Calculated properties

- rutile GeO2: optB88-vdW mean atomic volume 9.8 A^3/atom; vs measured: volume = 9.26 Å³/atom (diffraction)
- tetragonal TiZrN2 [P4/mmm], at 3 GPa: PBEsol mean atomic volume 10.6 A^3/atom
- orthorhombic Sn2Cu2AgNi3 [Pmm2], +1.2% biaxial strain in the (001) plane: PET-OMat-S (machine-learned potential) mean atomic volume 14.5 A^3/atom
- cubic NaPF6 [Fm-3m]: PBEsol mean atomic volume 15.2 A^3/atom; vs measured: volume = 13.79 Å³/atom (diffraction)
- orthorhombic In3GaPAs3 [Amm2]: SevenNet-l3i5 (machine-learned potential) mean atomic volume 27.4 A^3/atom
- trigonal AlGaNP [P3m1], -2% biaxial strain in the (0001) plane: PBEsol mean atomic volume 14.6 A^3/atom
- orthorhombic FeB2 [Pnma], +1% biaxial strain in the (010) plane: PBEsol mean atomic volume 7.2 A^3/atom; vs measured: unstrained FeB2 (P6/mmm): volume = 8.12 Å³/atom (diffraction)
- monoclinic ZnSiO3 [C2/m], +2% uniaxial strain along [010]: PBE mean atomic volume 10.0 A^3/atom; vs measured: unstrained ZnSiO3 (C2/c): volume = 11.05 Å³/atom (diffraction)
- hexagonal NbP [P-6m2], +0.75% biaxial strain in the (0001) plane: PBEsol mean atomic volume 15.7 A^3/atom
- monoclinic ScLaSi2O7 [C2], -3% biaxial strain in the (001) plane: PBE mean atomic volume 12.7 A^3/atom
- HfSnGe2O8 [Cmm2], -2.4% biaxial strain in the (010) plane: PBEsol mean atomic volume 10.4 A^3/atom
- tetragonal TiHfO4 [P-4m2]: optB88-vdW mean atomic volume 10.6 A^3/atom
- chalcostibite-type CuSbSe2, +1.5% biaxial strain in the (001) plane: PBE mean atomic volume 24.9 A^3/atom
- MgZnO2 [I41/amd]: PET-OMAD-S (machine-learned potential) mean atomic volume 9.5 A^3/atom
- rhombohedral AlGaIn2P4 [R3m], +1.2% uniaxial strain along [11-20]: PBE mean atomic volume 23.7 A^3/atom
- triclinic V4Mn3Fe2O18 [P-1]: PBE+U mean atomic volume 11.4 A^3/atom
- trigonal Nb2Si4C3Ge3 [P3m1]: PBEsol mean atomic volume 16.3 A^3/atom
- LuInGa2O6 [R3], +0.8% biaxial strain in the (0001) plane: PET-MAD-S 1.6 (machine-learned potential) mean atomic volume 11.4 A^3/atom
- rhombohedral ZrBr [R-3m], +2.4% biaxial strain in the (0001) plane: PBE+D3(BJ) mean atomic volume 25.5 A^3/atom; vs measured: unstrained ZrBr (R-3m): volume = 24.86 Å³/atom (diffraction)
- orthorhombic NiTiSi4 [Amm2], at 2.5 GPa: PBEsol mean atomic volume 12.8 A^3/atom
- In [Im-3m]: PBE mean atomic volume 27.8 A^3/atom; vs measured: In (I4/mmm): volume = 26.14 Å³/atom (diffraction)
- trigonal PbSiGe2 [P3m1], +2% biaxial strain in the (0001) plane: PET-OMAD-S (machine-learned potential) mean atomic volume 26.8 A^3/atom
- rhombohedral SnHfO4 [R-3m], at 8 GPa: r2SCAN mean atomic volume 10.5 A^3/atom
- orthorhombic Zr2SrBaO6 [Imm2]: PBE mean atomic volume 14.7 A^3/atom
- tetragonal CuPr2S4 [I4/mmm]: PBEsol mean atomic volume 20.1 A^3/atom
- rhombohedral Li5AuCl6 [R3], -1.2% uniaxial strain along [0001]: PET-OMat-S (machine-learned potential) mean atomic volume 21.8 A^3/atom
- rhombohedral Ta2Nb3V2C7 [R3m], -2% uniaxial strain along [0001]: r2SCAN mean atomic volume 10.5 A^3/atom
- trigonal Al4Ga4P7As [P3m1], +1% uniaxial strain along [0001]: PBEsol mean atomic volume 20.7 A^3/atom
- β-BiAgSe2: PET-MAD-S 1.6 (machine-learned potential) mean atomic volume 24.9 A^3/atom; vs measured: volume = 24.77 Å³/atom (diffraction)
- tetragonal AlScLu2O6 [I4/m], at 3 GPa: PBEsol mean atomic volume 10.7 A^3/atom
- CdI2-type MgCl2, +1% biaxial strain in the (0001) plane: PET-OMat-S+D3(BJ) (machine-learned potential) mean atomic volume 22.3 A^3/atom; vs measured: unstrained MgCl2 (P-3m1): volume = 22.68 Å³/atom (diffraction)
- tetragonal TaTe4 [P4/mcc]: PET-OMAD-S (machine-learned potential) mean atomic volume 28.8 A^3/atom; vs measured: TaTe4 (P4cc): volume = 28.89 Å³/atom (diffraction)